Task: estimate the r2SCAN+rVV10 result for InLi$_{2}$RbCl$_{6}$ [R$\bar{3}$, #148].
Answer: mean atomic volume 27 Å³ per atom

Task: estimate the DFT (LDA) result for a sheet of TiCl$_{2}$ [R3m, #160] (4-layer slab).
Answer: ionization energy 4.5 eV

Task: estimate the DFT-PBEsol result for neutral v$_{\mathrm{Nb}}$ (next to 13 Nb and 1 V) in VNb$_{7}$ [I4/mmm, #139] (32-atom supercell).
Answer: electronic density of states near the Fermi level (within about 0.4 eV) 1.381 states/eV per atom

Task: estimate the DFT (LDA) result for a sheet of SnGeBi$_{4}$Te$_{8}$.
Answer: conduction band minimum below the vacuum level 4.5 eV

Q: What does B3LYP give for As substituting for Se (5-fold site) in MnSe [Amm2] (1 in 12)?
A: The calculated largest gap near E$_{F}$ is 1.289 eV, the calculated occupied-unoccupied gap is 1.083 eV, the net spin magnetization integrated over the cell is 1 μ_B and the maximum site-projected spin moment is 4.500 μ_B.
When undoped MnSe (NaCl type, Fm-3m) is measured, the band gap is 2.5 eV.

Task: estimate the SG4 result for BiNO$_{4}$ [Aem2, #39].
Answer: orientationally averaged effective hole mass (harmonic average) 3.021 mₑ

Task: estimate the DFT (r2SCAN) result for Zr$_{\mathrm{Sr}}$ in Zn$_{2}$NiSr$_{2}$P$_{3}$ [P6$_{3}$/mmc, #194] (1/12 substitution) (remark: doubtful).
Answer: DOS spin polarization near E$_{F}$ -11.09 %, net spin magnetization integrated over the cell 0.625 μ_B and maximum site-projected spin moment 0.173 μ_B

Task: estimate the vdW-DF2 result for a (110) film of CoCaLiH$_{6}$ (thickness ~9 Å, Cl replacing the outermost H atoms).
Answer: electronic density of states near the Fermi level (within about 0.2 eV) 0.104 states/eV per atom

Task: estimate the DFT (r2SCAN) result for Y$_{4}$BSeS$_{2}$ [Cmmm, #65].
Answer: E$_{form}$ -1.9 eV per atom

Task: estimate the GAM result for the (101) surface of V8Pt [I4/mmm] (8.6 Å film).
Answer: work function 3.6 eV

Q: What does AM05 give for In$_{\mathrm{Sn}}$ in SnAg$_{6}$Sb [P4/mmm, #123] (1/4 substitution)?
A: The electronic density of states near the Fermi level (within about 0.4 eV) is 0.296 states/eV per atom.

Task: estimate the hybrid DFT (HSE06) result for Hf$_{6}$B$_{3}$N$_{2}$ [C2/m, #12].
Answer: calculated energy band gap 0.0 eV

Task: estimate the MGGAC result for a (110) film of MoTi$_{2}$Mg (~9 Å thick, indexed on the ordered crystal's axes, outermost Mg replaced by Ca).
Answer: work function 3.5 eV

Q: What does optB88-vdW give for neutral V$_{\mathrm{Rh}}$ in NiRh$_{2}$ScB [P4/mmm, #123] (pure-element reservoirs, 30-atom supercell) (remark: doubtful: it includes the strain energy of another functional's geometry)?
A: The formation energy is 1.5 eV.

Task: estimate the DFT (LDA) result for the (11-20) surface of MgSc4C2S [P-6m2] (5.0 Å film).
Answer: work function 3.3 eV

Q: What does DFT (r2SCAN) give for ordered Ta$_{0.25}$Nb$_{0.75}$Mo [P2/m, #10]?
A: The unit-cell parameter a is 2.812 Å, the lattice constant b is 8.961 Å, the unit-cell edge length c is 5.358 Å, the theoretical density is 10.51 g/cm^3, the average nearest-neighbor distance is 2.756 Å and the conventional unit cell angle β is 99.11 °.

Task: estimate the MACE-MPA-0 (machine-learned potential) result for Ni$_{5}$Co(001) surface [P2/m, #10] (film 18.0 angstroms in thickness).
Answer: surface formation energy 2.1 J m-2

Q: What does DFT-PBEsol give for a neutral N interstitial in ZrTa2Nb3 [P4/mmm] (24-atom cell)?
A: The electronic density of states near the Fermi level (within about 0.4 eV) is 1.251 states/eV per atom.

Task: estimate the DFT (r2SCAN) result for PdTiSi(001) surface [Pnma, #62] (film 3.7 angstroms in thickness).
Answer: surface formation energy 2.2 J m-2

Q: What does DFT (r2SCAN) give for BiIn$_{4}$Sb$_{3}$ [P$\bar{4}$3m, #215]?
A: The theoretical density is 5.950 g/cm^3, the average nearest-neighbor distance is 2.855 Å, the unit-cell parameter a is 6.607 Å, the average nearest-neighbor distance around Sb (CN = 4) is 2.849 Å and the average nearest-neighbor distance around Bi (CN = 4) is 2.898 Å.

Task: estimate the DFT-PBEsol result for Ge$_{\mathrm{Nb}}$ in NbKO$_{3}$ [P4mm, #99] (1/8 substitution) (remark: doubtful).
Answer: net spin magnetization integrated over the cell 0.119 μ_B and maximum site-projected spin moment 0.021 μ_B

Task: estimate the r2SCAN+SOC result for Lu$_{\mathrm{Y}}$ in Ir$_{4}$YCa [F$\bar{4}$3m, #216] (1/4 substitution).
Answer: electronic density of states near the Fermi level (within about 0.4 eV) 0.766 states/eV per atom

Task: estimate the DFT (r2SCAN) result for Hf$_{3}$Si [Pm$\bar{3}$m, #221].
Answer: calculated energy band gap 0.0 eV

Task: estimate the DFT-PBEsol result for Mn7FeB8 [Cm].
Answer: electronic density of states near the Fermi level (within about 0.4 eV) 0.569 states/eV per atom, DOS spin polarization near E$_{F}$ 8.21 %, maximum site-projected spin moment 1.876 μ_B and energy of mixing ΔE$_{mix}$ (reference states: MnB and FeB, both in space group Pnma) -3.037 meV atom⁻¹

Q: What does DFT (r2SCAN) give for Zr$_{\mathrm{Ta}}$ (site 3 of 3) in Mo$_{3}$Ta$_{5}$ [C2/m, #12] (1/15 substitution)?
A: The ΔE$_{sub}$ is 0.6 eV.

Task: estimate the BEEF-vdW result for a sheet of ScSbSe3 [P21/m] (1 layer).
Answer: cleaving energy 0.2 J m-2

Task: estimate the hybrid DFT (HSE06) result for NiTa2O6 [P42/mnm].
Answer: calculated largest gap near E$_{F}$ 4.283 eV, calculated occupied-unoccupied gap 4.283 eV and maximum site-projected spin moment 1.735 μ_B
When it is measured, the ordered moment is 1.93 μB (tri-rutile, for Ni, 2 K, neutron powder diffraction).

Q: What does DFT (r2SCAN) give for Hg$_{2}$Rb$_{4}$O(110) surface [C2/m, #12] (film 4.1 angstroms in thickness)?
A: The surface formation energy is 0.2 J m-2.

Q: What does DFT (LDA) give for K$_{2}$Rb$_{2}$OBr$_{2}$(100) surface [I4/mmm, #139] (film 10.3 angstroms in thickness)?
A: The surface formation energy is 0.3 J m-2.

Q: What does DFT (r2SCAN) give for Ni$_{\mathrm{Ag}}$ in InAgSe$_{2}$ [R$\bar{3}$m, #166] (1/7 substitution)?
A: The ΔE$_{sub}$ is 0.3 eV.

Q: What does r2SCAN+SOC give for SnLaSe(100) surface [P4/nmm, #129] (film 4.2 angstroms in thickness) (remark: doubtful)?
A: The electronic density of states near the Fermi level (within about 0.2 eV) is 0.166 states/eV per atom.

Q: What does DFT-PBEsol give for Pt substituting for Mg in zinc-blende MgSe [F-43m] (1 in 27)?
A: The net spin magnetization integrated over the cell is 2 μ_B and the maximum site-projected spin moment is 0.816 μ_B.